Al₄NPAs₂ (P4̄m2) by GFN1-xTB (tight binding) -> compression modulus 69 GPa
β-KrF₂, under an applied pressure of 1 GPa by GLLB-SC -> hole effective mass (harmonic mean over directions) 2.692 mₑ
Lu₂ScAlO₆ (C2/m), uniaxial strain ε = -3% along [010] by DFT (PBEsol) -> calculated bandgap 3.75 eV
Zr₂InN (P6₃/mmc), (0001) biaxial strain, ε = +1.6% by r2SCAN+rVV10 (remark: doubtful) -> total energy per atom referenced to zero strain 6.558 meV atom⁻¹
Ga₅AlP₅As (P3m1) by DFT-LDA -> hole effective mass (harmonic mean over directions) 0.232 mₑ
TiFePt2 (I4/mmm) by HSE06 hybrid DFT -> vt (polycrystal) 2.739 km/s, ΘD (elastic) 372.2 K
AgGaS₂ (Amm2) by r2SCAN meta-GGA -> D_calc 4.641 g/cm^3, mean distance to the closest neighbouring atom 2.323 Å, unit-cell edge length a 8.052 Å, unit-cell edge length b 7.689 Å, unit-cell parameter c 11.18 Å, mean Ga-site bond distance (CN = 4) 2.349 Å; vs experimental value: AgGaS2 (I-42d): density = 4.58 g/cm³
Ir2PtAl3 (P4/mmm), on the lattice of Co2PtAl3 by DFT-LDA -> near-Fermi-level density of states (DOS, window half-width ≈ 0.2 eV) 0.194 states/eV per atom
VCrMnGe (F4̄3m), uniaxial strain ε = -1.2% along [110] by r2SCAN meta-GGA (remark: doubtful) -> near-Fermi-level density of states (DOS, window half-width ≈ 0.2 eV) 0.524 states/eV per atom, average Fermi velocity 2.520 10⁵ m/s, spin polarisation near the Fermi level -99.67 %, highest spin moment of any atom 1.841 Bohr magnetons, total energy per atom referenced to zero strain 1.343 meV atom⁻¹, stress along the uniaxial loading direction (positive for tension) -2.929 GPa
Al₈N₂P₄SbAs (Amm2), uniaxial strain ε = -1.5% along [001] by DFT (PBEsol) -> near-Fermi-level density of states (DOS, window half-width ≈ 0.4 eV) 0.074 states/eV per atom, total energy per atom referenced to zero strain 0.883 meV atom⁻¹, stress along the uniaxial loading direction (positive for tension) -0.968 GPa
NbTe (P63/mmc), +2% biaxial strain in the (11-20) plane by TPSS -> near-Fermi-level density of states (DOS, window half-width ≈ 0.2 eV) 0.546 states/eV per atom, average Fermi velocity 3.497 10⁵ m/s
ZrNb3Se8 (R-3m), -1.2% biaxial strain in the (0001) plane by MS-PBEl -> near-Fermi-level density of states (DOS, window half-width ≈ 0.4 eV) 0.491 states/eV per atom
Co₂PtAl₃ (P3m1) by DFT-LDA -> net magnetic moment μ 0.51 Bohr magnetons per atom
KMoBr₆ (R3̄m) by HSEsol -> highest spin moment of any atom 0.925 Bohr magnetons
Sr₂Ta₂O₇ (Cmc2₁), (001) biaxial strain, ε = +3% by r2SCAN meta-GGA -> calculated minimum direct energy gap 3.253 eV; vs experimental value: unstrained Sr2Ta2O7 (Cmcm): band gap = 4.55 eV (powder)
HgZn6Se7 (R3m) by r2SCAN+SOC -> electron band mass 0.10 mₑ
InGaZnO4 (R3m), +4.5% shear strain between [11-20] and [1-100] by mBJ -> electron band mass 0.33 mₑ; vs experimental value: unstrained InGaZnO4 (amorphous): electron mass = 0.34 m_e
Mg2Hg3S5 (I-4m2) by HSE06 hybrid DFT -> calculated minimum direct energy gap 1.663 eV, median photon energy of the optical transitions 6.392 eV
SrCu₆F₈ (R3̄) by DFT (PBEsol) -> atomic volume 12.3 A^3/atom
zinc-blende MgS by HISS -> calculated minimum direct energy gap 5.095 eV
ScGaB2O6 (R-3) by HSE06 hybrid DFT -> atomic volume 9.3 A^3/atom
Fe₅Co₂Ni (Cmm2) by DFT (PBEsol) -> atomic volume 10.9 A^3/atom
C15 EuRh₂ by DFT (PBEsol) -> atomic volume 17.6 A^3/atom; vs experimental value: volume = 17.73 Å³/atom (diffraction)
Sn₃Mg₂Se₂Te₃ (Immm), (001) biaxial strain, ε = +0.75% by OFR2 -> calculated minimum direct energy gap 0.577 eV
Cd2AlBiO6 (R3) by HSE06 hybrid DFT -> calculated bandgap 1.98 eV
C34H20F4O2 (P-1), at 6 GPa by rev-vdW-DF2 (remark: doubtful) -> hole effective mass (harmonic mean over directions) 1.444 mₑ
Ag₃PO₄ (P4̄3n), uniaxial strain ε = +1.6% along [001] by r2SCAN meta-GGA -> calculated minimum direct energy gap 0.645 eV
CuSiO₃ (Pmma), (001) biaxial strain, ε = -0.8% by mBEEF (remark: not the ground state) -> net magnetic moment μ 0.20 Bohr magnetons per atom
Nb₂Co₂GaBi (I4̄2d) by r2SCAN0 -> calculated minimum direct energy gap 2.104 eV
NpGa₃ (P4/mmm), [110] axis strained by +2.25%, remaining dimensions unchanged by optB86b-vdW (remark: not the ground state) -> net magnetic moment μ 0.00 Bohr magnetons per atom
KCaTa₂O₆ (Fm3̄m) by HSE06 hybrid DFT -> near-Fermi-level density of states (DOS, window half-width ≈ 0.2 eV) 0.134 states/eV per atom
MgCd₃Zn₂Se₆ (Cm) by DFT (PBEsol) -> electron band mass 0.09 mₑ